Simulation summary

Q: What does r2SCAN meta-GGA give for Mg2GeSiO6 in Cc (+3.6% uniaxial strain along [010])?
A: The lattice constant a is 10.14 Å, the lattice constant b is 9.141 Å, the lattice constant c is 5.348 Å, the density is 3.551 g/cm³, the mean distance to the nearest neighbour is 1.744 Å and the shortest distance from Si to its first shell of neighbours is 1.613 Å.

Task: estimate the DFT (PBE) result for HfTi<sub>2</sub>Ni<sub>3</sub>Sn<sub>3</sub> in No. 44.
Answer: lattice constant a 4.249 Å, lattice constant b 12.74 Å, lattice constant c 6.014 Å, density 8.229 g/cm³, mean distance to the nearest neighbour 2.570 Å and shortest distance from Ni to its first shell of neighbours 2.553 Å

In the lab, LaSe (Fm-3m) shows a = 6.066 Å (NaCl type).
Q: What does DFT (PBEsol) give for rock salt lanthanum monoselenide?
A: The lattice constant a is 6.019 Å, the density is 6.636 g/cm³ and the mean distance to the nearest neighbour is 3.010 Å.

Q: What does DFT-LDA give for TiSiO4 in P-6m2?
A: The lattice constant a is 5.552 Å, the lattice constant c is 9.015 Å, the density is 1.931 g/cm³, the mean distance to the nearest neighbour is 1.652 Å, the shortest distance from Ti to its first shell of neighbours is 1.783 Å and the longest distance from Ti to its first shell of neighbours is 1.787 Å.

Q: What does r2SCAN meta-GGA give for NaBiSn<sub>2</sub>O<sub>6</sub> in No. 99 (P = 4.5 GPa)?
A: The lattice constant a is 5.692 Å, the lattice constant c is 4.045 Å, the density is 7.164 g/cm³, the mean distance to the nearest neighbour is 2.089 Å, the shortest distance from Na to its first shell of neighbours is 2.578 Å and the longest distance from Na to its first shell of neighbours is 2.872 Å.

Task: estimate the DFT (PBEsol) result for AuCu2 in I4/mmm (+0.5% uniaxial strain along [110]).
Answer: lattice constant a 3.056 Å, lattice constant c 8.542 Å, density 13.49 g/cm³, mean distance to the nearest neighbour 2.536 Å, shortest distance from Cu to its first shell of neighbours 2.485 Å and longest distance from Cu to its first shell of neighbours 3.056 Å

Q: What does DFT (PBEsol) give for TiWO<sub>5</sub> in No. 26?
A: The lattice constant a is 3.381 Å, the lattice constant b is 11.71 Å, the lattice constant c is 5.615 Å, the density is 4.656 g/cm³ and the mean distance to the nearest neighbour is 1.791 Å.

Q: What does PBE+D3(BJ) give for In<sub>4</sub>Te<sub>2</sub>SeS in No. 156?
A: The lattice constant a is 4.133 Å, the lattice constant c is 16.82 Å, the density is 5.508 g/cm³ and the mean distance to the nearest neighbour is 2.717 Å.

Task: estimate the DFT (PBE) result for RbCa<sub>4</sub>AsO<sub>3</sub> in No. 187 (uniaxial strain ∥ [0001]: +1.6%).
Answer: lattice constant a 7.418 Å, lattice constant c 4.791 Å, density 2.681 g/cm³, mean distance to the nearest neighbour 2.402 Å, shortest distance from O to its first shell of neighbours 2.187 Å and longest distance from O to its first shell of neighbours 2.239 Å

Q: What does DFT (PBE) give for KLaTi<sub>2</sub>O<sub>6</sub> in No. 38?
A: The lattice constant a is 7.860 Å, the lattice constant b is 5.586 Å, the lattice constant c is 5.606 Å, the density is 4.989 g/cm³, the mean distance to the nearest neighbour is 2.066 Å and the shortest distance from Ti to its first shell of neighbours is 1.895 Å.

Task: estimate the DFT (PBE) result for Pt<sub>7</sub>NiGe<sub>4</sub>Si<sub>4</sub> in No. 6 (biaxially strained by +1.5% in the (001) plane).
Answer: lattice constant a 5.768 Å, lattice constant b 3.696 Å, lattice constant c 12.01 Å, density 11.85 g/cm³, mean distance to the nearest neighbour 2.445 Å and shortest distance from Ge to its first shell of neighbours 2.504 Å

Q: What does DFT (PBEsol) give for Pb<sub>2</sub>HfZrO<sub>6</sub> in No. 160?
A: The lattice constant a is 5.837 Å, the lattice constant c is 14.52 Å, the density is 9.071 g/cm³ and the mean distance to the nearest neighbour is 2.107 Å.

Q: What does DFT (PBE) give for InNb2AsS4 in P-3m1?
A: The lattice constant a is 3.309 Å, the lattice constant c is 17.16 Å, the density is 5.142 g/cm³ and the mean distance to the nearest neighbour is 2.534 Å.

Task: estimate the DFT (PBE) result for Cu<sub>4</sub>InAu<sub>3</sub>Sn<sub>4</sub> in No. 99.
Answer: lattice constant a 4.287 Å, lattice constant c 12.75 Å, density 10.16 g/cm³, mean distance to the nearest neighbour 2.733 Å, shortest distance from Au to its first shell of neighbours 2.697 Å and longest distance from Au to its first shell of neighbours 3.326 Å

Task: estimate the DFT (PBE) result for SrTiNi<sub>2</sub>Sb<sub>2</sub> in No. 160.
Answer: lattice constant a 4.308 Å, lattice constant c 24.24 Å, density 6.346 g/cm³ and mean distance to the nearest neighbour 2.560 Å

Task: estimate the DFT (PBE) result for GaAl2As3 in Cmcm (at 6 GPa).
Answer: lattice constant a 4.085 Å, lattice constant c 5.458 Å, density 4.580 g/cm³ and mean distance to the nearest neighbour 2.434 Å

Q: What does DFT (PBEsol) give for HZO in No. 115 (biaxially strained by +0.8% in the (110) plane)?
A: The lattice constant a is 3.578 Å, the lattice constant c is 5.195 Å, the density is 8.334 g/cm³, the mean distance to the nearest neighbour is 2.066 Å, the shortest distance from Hf to its first shell of neighbours is 2.061 Å and the longest distance from Hf to its first shell of neighbours is 2.061 Å.

Task: estimate the DFT (PBE) result for V2Se8I in I422.
Answer: lattice constant a 9.770 Å, lattice constant c 12.54 Å, density 4.775 g/cm³, mean distance to the nearest neighbour 2.485 Å, shortest distance from Se to its first shell of neighbours 2.364 Å and longest distance from Se to its first shell of neighbours 2.634 Å

Q: What does r2SCAN meta-GGA give for FeNiP<sub>2</sub>I<sub>2</sub> in No. 6 (P = 6 GPa) (remark: doubtful: two programs disagree under PBEsol)?
A: The lattice constant a is 5.288 Å and the mean distance from the I site to its 4 nearest neighbours is 2.734 Å.

Experiment gives Ge (Fd-3m) a = 5.66 Å and a density of 5.3267 g/cm³ (diamond, 300 K).
Q: What does DFT (PBEsol) give for alpha-germanium?
A: The lattice constant a is 5.671 Å, the density is 5.289 g/cm³ and the mean distance to the nearest neighbour is 2.456 Å.

Q: What does r2SCAN meta-GGA give for ZrW2MoN4 in P3m1 (+2% uniaxial strain along [11-20])?
A: The lattice constant a is 2.896 Å, the lattice constant c is 11.60 Å, the density is 11.88 g/cm³, the mean distance to the nearest neighbour is 2.184 Å, the shortest distance from W to its first shell of neighbours is 2.165 Å and the longest distance from W to its first shell of neighbours is 2.215 Å.

Task: estimate the r²SCAN+D3(BJ) result for WReS4 in P21/m (at 2 GPa).
Answer: lattice constant a 5.657 Å, lattice constant b 3.166 Å, lattice constant c 11.87 Å, density 7.846 g/cm³, mean distance to the nearest neighbour 2.378 Å and shortest distance from W to its first shell of neighbours 2.380 Å

Task: estimate the r²SCAN+D3(BJ) result for AgP<sub>2</sub>SbSe<sub>6</sub> in No. 5.
Answer: lattice constant a 6.565 Å, lattice constant b 11.50 Å, lattice constant c 7.114 Å, density 4.958 g/cm³, mean distance to the nearest neighbour 2.318 Å and β of the conventional cell 107.4 °

Task: estimate the DFT (PBEsol) result for Ge<sub>3</sub>Si in No. 115.
Answer: lattice constant a 3.977 Å, lattice constant c 5.609 Å, density 4.604 g/cm³, mean distance to the nearest neighbour 2.424 Å, shortest distance from Si to its first shell of neighbours 2.415 Å and longest distance from Si to its first shell of neighbours 2.415 Å

In experiments on TlBiS2 (rhombohedral, R-3m) at ambient pressure, a = 4.15 Å.
Task: estimate the r2SCAN meta-GGA result for thallium bismuth sulfide in No. 166 (P = 1 GPa).
Answer: lattice constant a 4.096 Å, lattice constant c 22.08 Å, density 7.414 g/cm³, mean distance to the nearest neighbour 2.920 Å, shortest distance from S to its first shell of neighbours 2.836 Å and longest distance from S to its first shell of neighbours 3.172 Å

Q: What does DFT (PBEsol) give for Ga<sub>3</sub>AsSb<sub>2</sub> in No. 119?
A: The lattice constant a is 4.227 Å, the lattice constant c is 17.84 Å, the density is 5.499 g/cm³, the mean distance to the nearest neighbour is 2.565 Å, the shortest distance from Ga to its first shell of neighbours is 2.508 Å and the longest distance from Ga to its first shell of neighbours is 2.624 Å.

Q: What does DFT (PBEsol) give for MnPd in C2/m (at 6 GPa)?
A: The lattice constant a is 4.527 Å, the lattice constant b is 2.852 Å, the lattice constant c is 4.399 Å, the density is 9.908 g/cm³, the mean distance to the nearest neighbour is 2.621 Å and the shortest distance from Pd to its first shell of neighbours is 2.621 Å.

Task: estimate the DFT (PBE) result for Ca2CuSbO4 in P4/mmm, #123 (at 10 GPa).
Answer: lattice constant a 4.098 Å, lattice constant c 6.033 Å, density 5.401 g/cm³, mean distance to the nearest neighbour 2.155 Å, shortest distance from Sb to its first shell of neighbours 2.049 Å and longest distance from Sb to its first shell of neighbours 2.049 Å

Q: What does DFT (PBEsol) give for MnFePd3Ni3 in Pmm2?
A: The lattice constant a is 3.697 Å, the lattice constant b is 3.725 Å, the lattice constant c is 7.279 Å, the density is 10.04 g/cm³ and the mean distance to the nearest neighbour is 2.564 Å.

When unstrained CsO2 (C11, CaC2 type, I4/mmm) is measured, a = 6.25 Å (face-centred tetragonal cell). When unstrained CsO2 (I4/mmm) is measured, the density is 3.77 g/cm³ (292 K, pycnometry in toluene).
Q: What does r2SCAN meta-GGA give for tetragonal cesium superoxide (biaxially strained by -2% in the (001) plane)?
A: The lattice constant a is 4.282 Å, the lattice constant c is 7.264 Å, the density is 4.112 g/cm³, the mean distance to the nearest neighbour is 1.875 Å and the strain normal to the (001) plane is 0.327 %.

Q: What does DFT (PBEsol) give for Ta<sub>2</sub>GeTe in No. 44?
A: The lattice constant a is 3.526 Å, the lattice constant b is 3.613 Å, the lattice constant c is 11.91 Å, the density is 12.30 g/cm³, the mean distance to the nearest neighbour is 2.657 Å and the shortest distance from Ge to its first shell of neighbours is 2.604 Å.

Experiment gives Na2WO4 (spinel, Fd-3m) at ambient pressure a = 9.108 Å.
Q: What does DFT (PBE) give for spinel disodium tungstate (P = 20 GPa)?
A: The lattice constant a is 8.605 Å, the density is 6.125 g/cm³, the mean distance to the nearest neighbour is 1.900 Å, the shortest distance from Na to its first shell of neighbours is 2.200 Å, the longest distance from Na to its first shell of neighbours is 2.200 Å and the change in volume is -19.48 %.